Simulation summary

Hf2AgCuK2O6 [Amm2, #38] / r2SCAN meta-GGA / density: 6.043 g/cm³ / mean distance to the nearest neighbour: 2.094 Å / lattice constant a: 8.265 Å / lattice constant b: 3.275 Å / lattice constant c: 14.27 Å / mean distance from the O site to its first shell of neighbours: 2.176 Å
Li3KS2 [R-3m, #166] / r2SCAN meta-GGA / density: 1.856 g/cm³ / lattice constant a: 4.088 Å / lattice constant c: 23.00 Å / mean distance from the Li site to its first shell of neighbours: 2.491 Å
In3S4 [C2/m, #12] / r2SCAN meta-GGA / density: 4.844 g/cm³ / mean distance to the nearest neighbour: 2.599 Å / lattice constant a: 14.04 Å / lattice constant b: 3.832 Å / lattice constant c: 6.550 Å / β of the conventional cell: 113.2 °
Pt4CdCa2Ge3 [P-4m2, #115] / r2SCAN meta-GGA / density: 10.18 g/cm³ / mean distance to the nearest neighbour: 2.639 Å / lattice constant a: 4.284 Å / lattice constant c: 10.58 Å / mean distance from the Cd site to its 4 nearest neighbours: 2.659 Å
HgCd2PbSe4 [C2, #5] / HSE06 hybrid DFT / density: 6.212 g/cm³ / mean distance to the nearest neighbour: 2.706 Å
Ti2InC [R-3m, #166] / r2SCAN meta-GGA / density: 6.133 g/cm³ / mean distance to the nearest neighbour: 2.350 Å / lattice constant a: 3.136 Å / lattice constant c: 21.23 Å / mean distance from the In site to its 12 nearest neighbours: 3.081 Å; vs lab value: Ti2InC (P63/mmc): density = 6.19 g/cm³ (X-ray diffraction)
CuLa3 [P4/mmm, #123] / r2SCAN meta-GGA / density: 6.501 g/cm³ / mean distance to the nearest neighbour: 3.275 Å / lattice constant a: 3.683 Å / lattice constant c: 9.043 Å / shortest distance from Cu to another atom: 3.139 Å
Ni4CoPd2 [Imm2, #44] / DFT (PBEsol) / density: 10.26 g/cm³ / mean distance to the nearest neighbour: 2.457 Å / lattice constant a: 2.582 Å / lattice constant b: 3.520 Å / lattice constant c: 18.04 Å / mean distance from the Pd site to its 12 nearest neighbours: 2.585 Å
SnMo6Si [P4/mmm, #123] / r2SCAN meta-GGA / density: 9.565 g/cm³ / mean distance to the nearest neighbour: 2.698 Å / lattice constant a: 4.360 Å / lattice constant c: 6.597 Å / mean distance from the Sn site to its 12 nearest neighbours: 2.902 Å
Bi4Zn2CaBa [Imma, #74] / DFT (PBEsol) / density: 8.407 g/cm³ / mean distance to the nearest neighbour: 3.069 Å / lattice constant a: 6.585 Å / lattice constant b: 6.611 Å / lattice constant c: 20.77 Å / mean distance from the Zn site to its 12 nearest neighbours: 3.212 Å
Co2YSi2 [I4/mmm, #139] / DFT (PBEsol) / density: 6.146 g/cm³ / mean distance to the nearest neighbour: 2.394 Å / lattice constant a: 3.831 Å / lattice constant c: 9.680 Å / mean distance from the Y site to its 16 nearest neighbours: 3.034 Å; vs lab value: a = 3.888, c = 9.734 Å (powder, X-ray diffraction)
NiCr3Ta2 [R-3m, #166] / r2SCAN meta-GGA / density: 11.99 g/cm³ / mean distance to the nearest neighbour: 2.518 Å / lattice constant a: 4.713 Å / lattice constant c: 12.46 Å / mean distance from the Ni site to its 6 nearest neighbours: 2.482 Å
Cu2SiSe3 [P21/c, #14] / HSE06 hybrid DFT / density: 5.133 g/cm³ / mean distance to the nearest neighbour: 2.331 Å / lattice constant a: 6.510 Å / lattice constant b: 6.537 Å / lattice constant c: 13.55 Å / β of the conventional cell: 118.4 °; vs lab value: Cu2SiSe3 (β, monoclinic, Cc): density = 5.237 g/cm³ (X-ray density)
RbKLiP [P21/m] / HSE06 hybrid DFT / density: 2.239 g/cm³ / mean distance to the nearest neighbour: 2.893 Å / lattice constant a: 6.241 Å / lattice constant b: 5.955 Å / lattice constant c: 6.687 Å / β of the conventional cell: 104.1 °
SnAu4Sr [F-43m, #216] / r2SCAN meta-GGA / density: 12.79 g/cm³ / mean distance to the nearest neighbour: 2.997 Å / lattice constant a: 8.021 Å / mean distance from the Sr site to its 16 nearest neighbours: 3.363 Å
Au6PtCd [I4/mmm, #139] / r2SCAN meta-GGA / density: 17.67 g/cm³ / mean distance to the nearest neighbour: 2.896 Å / lattice constant a: 4.114 Å / lattice constant c: 16.53 Å / mean distance from the Cd site to its 12 nearest neighbours: 2.904 Å
BiAlPb2O6 [I4/m, #87] / HSE06 hybrid DFT / density: 9.765 g/cm³ / mean distance to the nearest neighbour: 2.089 Å / lattice constant a: 5.604 Å / lattice constant c: 8.083 Å / mean distance from the Pb site to its 8 nearest neighbours: 2.722 Å
Hg3S2Se [P-4m2, #115] / r2SCAN meta-GGA / density: 7.553 g/cm³ / mean distance to the nearest neighbour: 2.600 Å / lattice constant a: 4.263 Å / lattice constant c: 18.02 Å / mean distance from the Hg site to its 4 nearest neighbours: 2.608 Å
InNi4U [F-43m, #216], +1% strain applied along the [110] axis / DFT (PBEsol) / density: 11.73 g/cm³ / mean distance to the nearest neighbour: 2.571 Å / shortest distance from U to its first shell of neighbours: 2.849 Å / longest distance from U to its first shell of neighbours: 3.003 Å / mean transverse strain: -0.332 %
Zn2Ba2Ge [C2/c, #15] / r2SCAN meta-GGA / density: 5.484 g/cm³ / mean distance to the nearest neighbour: 2.911 Å / lattice constant b: 6.204 Å / lattice constant c: 8.311 Å / β of the conventional cell: 102.3 °
OsHf2Si2 [C2/m, #12] / DFT (PBEsol) / density: 12.27 g/cm³ / mean distance to the nearest neighbour: 2.505 Å / lattice constant a: 9.866 Å / lattice constant b: 4.014 Å / lattice constant c: 9.361 Å / β of the conventional cell: 118.2 °
AsS [P-3m1, #164] / r²SCAN+D3(BJ) / density: 4.253 g/cm³ / mean distance to the nearest neighbour: 2.514 Å / lattice constant a: 3.609 Å / lattice constant c: 22.22 Å / mean distance from the As site to its first shell of neighbours: 2.559 Å; vs lab value: AsS (realgar, P21/c): density = 3.591 g/cm³ (298 K, X-ray)
C5H4Cl2OS2 [C2/c, #15] / r²SCAN+D3(BJ) / density: 1.800 g/cm³ / mean distance to the nearest neighbour: 1.340 Å / lattice constant a: 14.52 Å / lattice constant b: 7.821 Å / lattice constant c: 7.293 Å / β of the conventional cell: 106.6 °
TiAl2MgO6 [P-3m1, #164] / r2SCAN meta-GGA / density: 3.410 g/cm³ / mean distance to the nearest neighbour: 1.839 Å / lattice constant a: 2.998 Å / lattice constant c: 13.89 Å / mean distance from the Ti site to its 6 nearest neighbours: 1.973 Å
Si [Pm-3m, #221], +2.25% equibiaxial strain in (001) / DFT (PBEsol) (remark: doubtful: the k-mesh, or the interpolation on it, may be too coarse) / density: 2.812 g/cm³ / mean distance to the nearest neighbour: 2.504 Å / shortest distance from Si to its first shell of neighbours: 2.504 Å / strain normal to the (001) plane: -0.543 %; vs lab value: unstrained Si (diamond, Fd-3m): density = 2.329 g/cm³ (300 K)
CuRuP [F-43m, #216] / r2SCAN meta-GGA / density: 8.073 g/cm³ / mean distance to the nearest neighbour: 2.355 Å / lattice constant a: 5.439 Å / mean distance from the Cu site to its 4 nearest neighbours: 2.355 Å
PtBa4 [Pm-3m, #221], +0.75% equibiaxial strain in (001) / r2SCAN meta-GGA / density: 4.721 g/cm³ / mean distance to the nearest neighbour: 3.457 Å / shortest distance from Pt to its first shell of neighbours: 3.172 Å / longest distance from Pt to its first shell of neighbours: 3.212 Å / strain normal to the (001) plane: -0.489 %
Mg2SO4 [P2/c, #13] / r²SCAN+D3(BJ) / density: 2.300 g/cm³ / mean distance to the nearest neighbour: 1.639 Å / lattice constant a: 5.866 Å / lattice constant b: 4.413 Å / lattice constant c: 8.071 Å / β of the conventional cell: 90.77 °
AuAgFe4Y6 [I4/mmm, #139] / DFT (PBEsol) / density: 7.406 g/cm³ / mean distance to the nearest neighbour: 2.918 Å / lattice constant a: 4.772 Å / lattice constant c: 20.90 Å / mean distance from the Fe site to its 14 nearest neighbours: 3.110 Å
Mg2STe [R3m, #160] / r2SCAN meta-GGA / density: 3.115 g/cm³ / mean distance to the nearest neighbour: 2.551 Å / lattice constant a: 4.280 Å / lattice constant c: 63.00 Å / mean distance from the Mg site to its 4 nearest neighbours: 2.630 Å
cubic AlLaO3, +2% equibiaxial strain in (001) / r2SCAN meta-GGA / density: 6.393 g/cm³ / mean distance to the nearest neighbour: 2.055 Å / shortest distance from O to its first shell of neighbours: 1.865 Å / longest distance from O to its first shell of neighbours: 1.930 Å / strain normal to the (001) plane: -1.427 %; vs lab value: unstrained AlLaO3 (pseudocubic perovskite, R-3c): density = 6.51 g/cm³ (single crystal, 298 K)
Al4NSb3 [Cm] / r2SCAN meta-GGA / density: 4.026 g/cm³ / mean distance to the nearest neighbour: 2.343 Å / lattice constant a: 7.738 Å / lattice constant b: 3.885 Å / lattice constant c: 13.91 Å / β of the conventional cell: 106.1 °